Calculated properties

We ran GGA-PBEsol on a (10-10) film of BaCl2 (about 14 Å thick, with F for the outermost Cl) and found that its E<sub>vac</sub> − E<sub>VBM</sub> is 6.84 eV. When a sheet of InS [P63/mmc] (4 layers) is calculated with HSE06@PBE, the theoretical E<sub>gap</sub> is 1.76 eV. In the lab, bulk InS (β, orthorhombic, Pnnm) shows a band gap of 2.07 eV (indirect). We ran AM05 on the (001) surface of Rh3Te4 [C2/m] (5.9 Å film) (remark: doubtful: it includes the strain energy of another functional's geometry) and found that its specific surface energy is 1.16 J/m². When In2SbAs [P-4m2] is calculated with HSE, the theoretical E<sub>gap</sub> is 0.18 eV. Experiment gives InAs0.50Sb0.50 (alloy, zinc blende, F-43m) a band gap of 0.11 eV (film, 5 K, magneto-infrared transmission). We ran GGA-PBE on Al substituting for Ge in Ge3Si3N8 [R-3m] (1 in 6) (remark: doubtful: the moment doesn't fit the electron count, so bands are partly filled on this k-mesh) and found that its total magnetization of the cell is 0.810 Bohr magnetons and its highest spin magnetic moment among all atomic sites is 0.109 Bohr magnetons. We ran r²SCAN on an ultrathin sheet of ordered GaTe<sub>0.375</sub>Se<sub>0.125</sub>S<sub>0.5</sub> (remark: doubtful) and found that its CBM depth below vacuum is 3.78 eV. We ran GGA-PBE on Ga<sub>6</sub>PAs<sub>3</sub>Sb<sub>2</sub> [P1, no. 1] and found that its a is 4.152 Å, its b-axis length is 7.191 Å and its c is 10.97 Å. We ran GGA-PBEsol on Ge substituting for Al (site 1 of 5) in InAl5N6 [P3m1] (6.67% Ge) and found that its a is 3.171 Å, its c is 15.68 Å, its average of the 4 shortest interatomic distances from the doping site is 1.901 Å and its change in cell volume per atom is 1.222 %. We ran GGA-PBEsol on the (100) surface of β-Ga2O3 [C2/m] (11.9 Å film) and found that its specific surface energy is 0.60 J/m². We ran PBE+D3(BJ) on ordered LiAl<sub>0.5</sub>Ga<sub>0.5</sub>I<sub>4</sub> [I-42m, no. 121] and found that its formation enthalpy is -0.87 eV per atom. When aluminum at the indium position (Al<sub>In</sub>) in InNbLaC [P6<sub>3</sub>mc, no. 186] (Al doping level: 25%) is calculated with GGA-PBE, the a is 3.330 Å, the c is 16.48 Å, the average of the 15 shortest interatomic distances from the doping site is 3.383 Å and the change in cell volume per atom is -1.580 %. We ran PET-MAD-S 1.6+D3(BJ) (machine-learned potential) on an ultrathin sheet of WSTe [R3m, no. 160] (N = 2 layers) and found that its cleavage energy is 0.52 J/m². When HfGeO<sub>4</sub> [Cmmm, no. 65] is calculated with GGA-PBEsol, the a is 6.535 Å, the b-axis length is 6.652 Å, the c is 3.050 Å, the theoretical density is 7.894 g/cm³, the avg. NN distance r<sub>NN</sub> is 1.942 Å and the min. internuclear distance is 1.897 Å. When the (010) surface of Hf3TiO8 [Immm] (10.0 Å film) is calculated with LDA, the E<sub>vac</sub> − E<sub>VBM</sub> is 7.50 eV. When TiTa<sub>2</sub>Hf<sub>2</sub>Se<sub>10</sub> [P3m1, no. 156] is calculated with PBE+D3(BJ), the density of states within about 0.4 eV of the Fermi energy is 0.350 states/eV per atom. When ordered In<sub>0.5</sub>Ga<sub>0.5</sub>P [Pm, no. 6] is calculated with LDA, the theoretical widest band gap in the vicinity of the Fermi level is 0.660 eV and the theoretical energy gap between occupied and unoccupied states is 0.660 eV. Experiment gives In0.5Ga0.5P (alloy, F-43m) a band gap of 1.9 eV (295 K). When a (001) slab of Al (slab thickness = 4.0 Å) is calculated with GGA-PBEsol, the avg. NN distance r<sub>NN</sub> is 2.838 Å, the z<sub>max</sub> − z<sub>min</sub> of the slab's atomic positions is 2.080 Å and the min. internuclear distance is 2.838 Å. When Bi<sub>7</sub>SbTe<sub>12</sub> [R3m, no. 160] is calculated with PBE+D3(BJ) (remark: doubtful: the gap is so narrow that the bands may be inverted), the average electron effective mass is 0.08 m0. When ScAl2N3 [Cmc21] is calculated with PET-OMAD-S (machine-learned potential), the atomic volume is 11.5 Å³ per atom. When Al3PAs2 [P3m1] is calculated with GGA-PBE (remark: doubtful: it includes the strain energy of another functional's geometry), the formation enthalpy is -0.55 eV per atom. We ran PBEsol+D3(BJ) on Al<sub>3</sub>Ga<sub>2</sub>InP<sub>3</sub>As<sub>3</sub> [Cm, no. 8] and found that its average electron effective mass is 0.11 m0. We ran WC on NaCl-type RbH and found that its atomic volume is 26.1 Å³ per atom. Experimentally, it has a volume of 27.50 Å³/atom (diffraction). We ran GGA-PBE on the (110) surface of Mg2Pb [Fm-3m] (4.9 Å film) and found that its CBM depth below vacuum is 3.39 eV. We ran GGA-PBE on the (11-20) surface of Al2CTe [R3m] (5.5 Å film) and found that its CBM depth below vacuum is 4.16 eV.